DFT results

## HfZr2TiO8 (I-42m), -1% biaxial strain in the (001) plane
SevenNet-l3i5 (machine-learned potential) results
mean atomic volume: 11 Å³/atom

## HfSn2GeO8 (C2/m)
r2SCAN results
formation energy from the elements: -2.3 eV atom⁻¹

## tetragonal MnBaGe (P4/nmm, no. 129), (100)-plane biaxial strain: -1%
r²SCAN+rVV10 results
remark: doubtful: this method may have relaxed the cell to another structure than the given one
mean atomic volume: 31 Å³/atom
lab value: unstrained MnBaGe (P4/nmm): volume = 26.93 Å³/atom (diffraction)

## orthorhombic CdMg3O4 (Cmmm, no. 65)
PBEsol results
remark: without LO-TO splitting
highest-frequency Γ mode without LO–TO splitting: 569 cm^-1

## trigonal ZrWS2Se2 (P3m1, no. 156), (0001)-plane biaxial strain: -0.8%
HSE12s results
electronic DOS in a window of about ±0.2 eV centered on the Fermi energy: 0.191 states/eV per atom

## tetragonal SnSi7 (I-42m, no. 121), cell parameters taken from GeSi7
HSE06 results
computed energy gap: 0.9 eV

## Y2Pt2Zn (Immm)
r2SCAN results
mean atomic volume: 21 Å³/atom

## tetragonal ZnLa2Mg (P4/mmm, no. 123)
HSE06 results
softest optical mode frequency at q = 0 (negative if unstable): 84.53 cm^-1

## cubic FeSrCs2O6 (Fm-3m, no. 225)
HSE06 results
remark: not the ground state
maximum site-projected spin moment: 2.219 μB

## trigonal Nb4Zr2C3 (P-3m1, no. 164)
vdW-DF3-opt1 results
electronic DOS in a window of about ±0.2 eV centered on the Fermi energy: 0.819 states/eV per atom

## TiV2Mn (Immm)
r2SCAN results
mean atomic volume: 13 Å³/atom

## Janus SnSSe (P3m1), +1% uniaxial strain along [11-20]
PET-OMAD-S+D3(BJ) (machine-learned potential) results
remark: doubtful: it relaxed to a cell whose proportions differ from the given one's by over 8%
mean atomic volume: 22 Å³/atom